Simulation summary

Crystal; Space group; Case; Functional; V/N [Å³/atom]; observed
CrRuO₅; #71; -; r²SCAN+rVV10; 10.9; -
dilanthanum tritelluride; #115; spin-paired calculation; r²SCAN+rVV10; 35.7; -
Hf₂Ta₄Co₆Si; #166; -; r2SCAN; 13.8; -
Li₃AlSiO₄(CO₃); #11; -; HSE06; 9.6; -
Sc₂In₂N₃; #156; -; r2SCAN; 16.5; -
aluminum orthotantalate; #109; -; r2SCAN; 10.3; AlTaO4 (C2/m): volume = 11.73 Å³/atom (diffraction)
Zn₂SnSe₄; #121; -; HSE06; 26.2; -
GdInO₂; #59; -; r2SCAN; 18.9; -
boron nitride; #160; -; HSE06+D3; 5.8; BN (F-43m): volume = 5.91 Å³/atom (diffraction)
Cu4O; Imma; -; r2SCAN; 11.0; -
MoAl₂; #180; spin-paired calculation; r2SCAN; 15.2; -
manganous oxide; #61; -; r²SCAN+U; 13.9; MnO (Fm-3m): volume = 10.97 Å³/atom (diffraction)
Ni₂SnO₅; #15; -; r²SCAN+U+rVV10; 10.1; -
Sc₂Te₂S; #43; -; r²SCAN+rVV10; 26.7; -
Hf6AlP2; I4/mcm; -; r²SCAN+rVV10; 18.2; -
LaIrCl; #166; -; r²SCAN+rVV10; 26.0; -